When the (101) surface of CeAsO (space group I4/mmm) is calculated with r²SCAN (remark: on (101), N next to Ce, H to As), the energy of dissociatively adsorbed NH₃ with adjacent fragments, using the r²SCAN functional is 0.48 eV. When AlCdSbTe (space group Pmn2₁) is calculated with r²SCAN+rVV10, the density ρ is 5.10 g cm⁻³ and the energy of cohesion is 2.96 eV per atom. When Sn₄CuSr₂₃O₃₂ (space group P2/m) is calculated with r²SCANh, the formation enthalpy is -2.68 eV per atom. When MnSb2O6 (space group P-31m) is calculated with r²SCAN+rVV10, the maximum atomic magnetic moment μ_max is 4.30 μ_B, the saturation magnetization is 0.00 T and the energy of the lowest non-ferromagnetic order relative to the ferromagnetic state is -8 meV per magnetic atom. Experimentally, it has a saturation moment per atom of 0.5444 μB (powder, in a saturating field, 2.4 K, pulsed-field magnetisation up to 25 T). Experimentally, MnSb2O6 (trigonal chiral P321) has an ordered moment of 4.6 μB (for Mn, 2.6 K, neutron powder diffraction). When GaAg₂BS₄ (space group I4̄) is calculated with r²SCAN+rVV10, the mean atomic volume is 18.5 Å^3/atom. We ran r²SCAN on interstitial C (Cᵢ) in Zr₄MgN₅ (space group I4/m) and found that its E_b of one added C atom is -3.78 eV, its relaxation volume of one C interstitial is 10.6 Å3 and its change in the cell's net magnetic moment due to a single carbon interstitial is 0.00 μ_B. We ran GGA-PBEsol on V₅TiC₄ (space group C2/m) and found that its K_0 is 239 GPa. We ran r²SCAN+rVV10 on ReIn₂₄As₇Se₂₄ (space group P1) and found that its density ρ is 5.60 g cm⁻³, its signed distance to the hull of all other phases (positive above) is 81 meV atom⁻¹ and its energy of cohesion is 3.32 eV per atom. When marcasite-type MnSb₂ is calculated with r²SCAN, the G-modulus is 31 GPa and the E is 79 GPa. We ran r²SCAN+rVV10 on Ba₂LiNa₆ (022̄1) (space group P3̄m1) and found that its E_vac − E_F is 2.72 eV. When Ga₂SiTe (space group I4̄2d) is calculated with r²SCAN+rVV10, the mean atomic volume is 25.5 Å^3/atom. We ran GGA-PBEsol on C54 TiSi₂ and found that its G-modulus is 120 GPa and its E is 286 GPa. Experiment gives it a shear modulus of 116.9 GPa (single crystal, Hill average of Nakamura's measured elastic constants) and a Young's modulus of 255.6 GPa (ceramic, 293 K, hot pressed, grain size 20-30 um). We ran r²SCAN on Pb₃Ca₇O₂ (010) (space group Cmmm) (remark: on (010), N next to Ca and Pb, H to Pb) and found that its energy of dissociatively adsorbed NH₃ with adjacent fragments, using the r²SCAN functional is -0.11 eV. We ran derived from HSE06, and from the study of self-trapping (r²SCAN, with the carrier's self-interaction removed), with any spin-orbit correction on Ca3TeO6 (space group P21/c) and found that its theoretical separation of the self-trapped hole level from the CBM (any SOC correction included in the gap) is 3.62 eV. When IrO2 (space group Pa-3) is calculated with r²SCAN+rVV10, the K_0 is 330 GPa. We ran r²SCAN on IrSc₃O (space group Cmcm) and found that its magnetization M is 0.00 Bohr magnetons per atom. We ran r²SCAN on the (201) surface of ScCu (space group Pnma) and found that its surface energy σ is 1.51 J m⁻². When CuGePS (space group Pca21) is calculated with HSE06, the theoretical minimum direct band gap is 1.65 eV, the theoretical band-gap energy (incl. SOC) is 1.37 eV, the density ρ is 4.36 g cm⁻³ and the signed distance to the hull of all other phases (positive above) is -11 meV atom⁻¹. When TaTiFeO₆ (space group P4₂nm) is calculated with r²SCAN, the G-modulus is 104 GPa and the E is 271 GPa. When Zn₁₇MgY (space group R3m) is calculated with r²SCAN+rVV10, the mean atomic volume is 15.1 Å^3/atom. We ran r²SCAN+rVV10 on CaGeN (space group P4/nmm) and found that its G-modulus is 59 GPa and its E is 147 GPa. When CuGa2Te4 (space group I-4) is calculated with r²SCAN, the formation enthalpy is -0.30 eV per atom. When ScAsS (space group P4/nmm) is calculated with HSE06, the theoretical energy gap is 0.00 eV. We ran HSE06 on AuLaSb₂ (space group P4/nmm) and found that its theoretical energy gap is 0.00 eV. Experimentally, it has a band gap of 0 eV (a metal, no gap).